DFT results

At the rigid-ion Morse (force field) level, TiGeO4 [P-4m2] (pressurized to 4 GPa) shows a mean atomic volume of 11 Å3/atom. At the revPBE level, ordered Cd0.5Zn0.5S [P3m1] (biaxial ε∥ = -1.2%, (10-10) plane) shows a mean atomic volume of 24 Å3/atom. According to MACE-MPA-0 (machine-learned potential), NbGa3 [I4/mmm] has a mean atomic volume of 16 Å3/atom. Measurements on it find a volume of 15.65 Å³/atom (293 K, diffraction). At the r2SCAN level, ruthenium monosilicide [F-43m] shows a mean atomic volume of 18 Å3/atom. According to MACE-MPA-0 (machine-learned potential), GeSn3O4 [P4mm] (at 3 GPa) has a mean atomic volume of 17 Å3/atom. According to r2SCAN, gallium antimonide [R-3m] (pressurized to 2 GPa) has a mean atomic volume of 28 Å3/atom. According to r2SCAN, Re3Si [Pm-3n] has a mean atomic volume of 14 Å3/atom. At the PBEsol+D3(BJ) level, LaAgSTe [P21/c] shows a mean atomic volume of 24 Å3/atom. According to MACE-MPA-0 (machine-learned potential), Sc2Al3B3N8 [Pm] (pressurized to 8 GPa) has a mean atomic volume of 9 Å3/atom. According to PET-OMat-S (machine-learned potential), B20 manganese monosilicide has a mean atomic volume of 12 Å3/atom. When it is measured, the volume is 11.82 Å³/atom (diffraction). At the PBE level, B20 CoSi [P213] (at 4 GPa) shows a mean atomic volume of 11 Å3/atom. According to r2SCAN, CuAu-type Ga0.5In0.5As (pressurized to 1.5 GPa) has a mean atomic volume of 25 Å3/atom.